Computed values

HfTi3O8 in Cmmm, -3% biaxial strain in the (100) plane by optB88-vdW => electron effective mass m* 0.78 mₑ
LiAgCl2 in R-3m, -1% uniaxial strain along [0001] by PBE+D3(BJ) => electron effective mass m* 0.38 mₑ
CaCdZn10 in P6/mmm, +3.6% uniaxial strain along [11-20], other dimensions held by r2SCAN meta-GGA (remark: doubtful) => energy difference ΔE with respect to the unstrained lattice 3.962 meV/atom
rock-salt lithium chloride by GW (G0W0 from PBE) => calculated band gap 9.14 eV; vs measured: band gap = 9.33 eV
ditantalum pentoxide in Cmmm by GGA-PBEsol => hole effective mass (harmonic mean over directions) 2.055 mₑ
InAlO3 in Pm-3m by MS2 => ΔH_f -2.06 eV atom⁻¹
Ti3GeO8 in P3m1, +2% biaxial strain in the (11-20) plane, other dimensions held by GGA-PBEsol (remark: doubtful) => hole effective mass (harmonic mean over directions) 1.360 mₑ, energy difference ΔE with respect to the unstrained lattice 11.36 meV/atom
HfTi7N4 in Imm2 by GFN1-xTB (tight binding) => atomic volume 12.5 A^3/atom
Y2CoAl8 in P4/mmm by GGA-PBE => elastic stiffness coefficient c33 181.8 GPa, elastic stiffness coefficient c44 64.50 GPa, VRH Poisson's ratio 0.191, polycrystalline longitudinal sound velocity 6.806 km s⁻¹, transverse acoustic velocity v_T in polycrystalline form 4.205 km s⁻¹, Debye characteristic temperature from elastic data 526.3 K
Sr2HfSnO6 in I4/m by MACE-MPA-0 (machine-learned potential) => atomic volume 13.8 A^3/atom
CoNiAl3 in R3m by PET-OMat-S (machine-learned potential) => atomic volume 13.6 A^3/atom
Zr3HfO8 in P-4m2, +2.25% biaxial strain in the (001) plane by GGA-PBE => calculated min. direct gap 3.786 eV
L12 TiNi3 in Pm-3m by SevenNet-0 (machine-learned potential) => incompressibility 202 GPa
hcp elemental magnesium in P63/mmc, at 0.5 GPa by MEAM (force field) => atomic volume 22.9 A^3/atom; vs measured: Mg (P63/mmc) at ambient pressure: volume = 23.79 Å³/atom (diffraction)
MgZn3O4 in P3m1, -1.5% biaxial strain in the (0001) plane by PBE+D4 => hole effective mass (harmonic mean over directions) 0.785 mₑ
CoCu in Imma by MEAM (force field) => incompressibility 180 GPa